Benchmark for Fe2NiAl (F-43m)

Net moment. Calculations give 1.127 μB/atom with LDA, 1.202 μB/atom with PBE, 1.268 μB/atom with r2SCAN, 1.16 μB/atom with PBEsol and 1.197 μB/atom with TPSS. Experiment gives 1.115 μB (saturation moment per atom, inverse Heusler, Hg2CuTi type, SQUID magnetometry).

Lattice constant a. Calculations give 5.658 Å with PBEsol. Measurements give 5.778 Å (inverse Heusler, Hg2CuTi type, XRD refinement).